DFT results

| Compound | Symmetry | Case | Theory | Result | experimental value |
|---|---|---|---|---|---|
| BaZr0.476Ti0.524O3 | Pm-3m | random alloy | HSE06 | calculated band gap with spin-orbit coupling 4.01 eV; calculated least direct gap 4.27 eV; calculated gap bowing -0.42 eV | - |
| CuGa(Te$_{1-x}$S$_x$)$_2$ (x = 0.25) | I$\bar{4}$2d, No. 122 | statistically disordered mixed crystal | HSE06 | calculated band gap with spin-orbit coupling 1.07 eV; calculated gap bowing 2.15 eV; bowing with spin-orbit coupling 2.05 eV | - |
| Lu0.9Bi0.1VO4 | I41/a | random alloy | HSE06 | calculated band gap with spin-orbit coupling 3.73 eV | - |
| Mo(Se$_{1-x}$Te$_x$)$_2$ (x = 0.25) | P6$_3$/mmc, No. 194 | statistically disordered mixed crystal | HSE06 | calculated band gap with spin-orbit coupling 1.34 eV; calculated least direct gap 1.69 eV; calculated gap bowing -0.04 eV | MoSe1.5Te0.5 (alloy, P63/mmc): optical gap 1.42 eV (1 layer, photoluminescence peak) |